Simulation summary

According to r²SCAN+rVV10, TaPtSe4 in P2/m (at 3 GPa) has a near-Fermi-level density of states (DOS, window half-width ≈ 0.2 eV) of 0.536 states/eV per atom.

At the PBE0@PBE level, wurtzite AlN in P63mc (+2.4% biaxial strain in the (11-20) plane, other dimensions held) shows a calculated min. direct gap of 5.755 eV. Measurements on unstrained AlN (P63mc) find a band gap of 6.02 eV (298 K, direct).

According to DFT-r2SCAN, ordered Si0.25Ge1.75Mo in Pm, no. 6 (+3% biaxial strain in the (001) plane) has a cell volume per atom of 16.2 Å3/atom.

According to AM05, Y2ScInN4 in I-4m2, no. 119 (remark: doubtful: it includes the strain energy of another functional's geometry) has an enthalpy of formation of -1.24 eV per atom.

According to DFT-PBEsol, Nd2AlGaO6 in R-3, no. 148 (-1.5% biaxial strain in the (0001) plane) has a length of lattice vector a of 5.311 angstrom, a unit-cell parameter c of 13.09 angstrom, a ρ of 7.495 g/cm³, a ⟨d_NN⟩ of 1.973 angstrom, a distance from oxygen to the closest atom in its first coordination shell of 1.874 angstrom and a maximum distance from O to its first-shell neighbors of 1.945 angstrom.

According to PET-OMat-S (machine-learned potential), cadmium metal (Cd) in Fm-3m, no. 225 has a cell volume per atom of 22.7 Å3/atom. Measurements on Cd (P63/mmc) find a volume of 21.59 Å³/atom (diffraction).

According to DFT-PBEsol, barium aluminum tantalate (Ba2AlTaO6) in P4/mmm, no. 123 (-1% biaxial strain in the (100) plane) (remark: doubtful) has a harmonic mean of the directional hole effective masses of 1.371 m₀.

According to HSEsol, La2ScInO6 in P2_1/c, no. 14 (-2.4% biaxial strain in the (001) plane) has a calculated min. direct gap of 6.306 eV.

At the SevenNet-l3i5+D3(BJ) (machine-learned potential) level, rhombohedral LaAlO3 in R-3c (+3% uniaxial strain along [0001]) shows an elastic strain energy of 10.02 meV per atom and a tension-positive uniaxial stress of 9.720 GPa.

According to MACE-MPA-0 (machine-learned potential), IrCo2 in C2/c, no. 15 has a cell volume per atom of 12.2 Å3/atom.

According to DFT-r2SCAN, rubidium tetrachloropalladate (Rb2PdCl4) in P4/mmm, no. 123 has a calculated bandgap of 1.82 eV.

At the DFT-r2SCAN level, wurtzite AlSb in P63mc shows a cell volume per atom of 29.6 Å3/atom. When AlSb (F-43m) is measured, the volume is 28.86 Å³/atom (diffraction).